{"compound": "ordered Ga0.5Al0.5P", "space_group": "P-4m2", "system": "under uniaxial strain of +3% in the [100] direction", "method": "DFT (PBEsol)", "volume [Å³ per atom]": 20.6}
{"compound": "Rh-Al-Cu compound RhAlCu4", "space_group": "P4/mmm", "method": "DFT (r2SCAN)", "volume [Å³ per atom]": 12.2}
{"compound": "zinc-blende mercury(II) telluride", "system": "under uniaxial strain of +1% in the [111] direction", "lab value": "unstrained HgTe (F-43m): volume 33.85 Å³/atom (diffraction)", "method": "Stillinger-Weber (force field)", "volume [Å³ per atom]": 33.8}
{"compound": "Ca-Ag-Bi compound CaAgBi", "space_group": "P6_3mc", "method": "DFT (r2SCAN)", "volume [Å³ per atom]": 26.6}
{"compound": "Li2HfN2 (lithium hafnium nitride)", "space_group": "P-3m1", "method": "PET-OMat-S+D3(BJ) (machine-learned potential)", "volume [Å³ per atom]": 9.6}
{"compound": "KHBr2", "space_group": "R-3m", "method": "PET-OMat-S (machine-learned potential)", "volume [Å³ per atom]": 38.1}
{"compound": "IrW3O8 (iridium tungsten oxide)", "space_group": "Immm", "method": "DFT (r2SCAN)", "volume [Å³ per atom]": 11.1}
{"compound": "chalcopyrite silver indium disulfide", "lab value": "volume 24.16 Å³/atom (diffraction)", "method": "SOGGA", "volume [Å³ per atom]": 23.6}
{"compound": "In2AlGaS4 (indium aluminum gallium sulfide)", "space_group": "Cm", "system": "+0.5% isotropic strain within the (010) plane", "method": "r²SCAN+SOC", "volume [Å³ per atom]": 24.2}
{"compound": "Hf3TaN (hafnium tantalum nitride)", "space_group": "Pm-3m", "method": "DFT (LDA)", "volume [Å³ per atom]": 16.5}
{"compound": "LaAlSeS", "space_group": "Pm", "system": "-0.8% isotropic strain within the (001) plane", "method": "DFT (r2SCAN)", "volume [Å³ per atom]": 23.7}
{"compound": "Sr2ScO4 (strontium scandium oxide)", "space_group": "I4/mmm", "method": "DFT (r2SCAN)", "volume [Å³ per atom]": 15.0}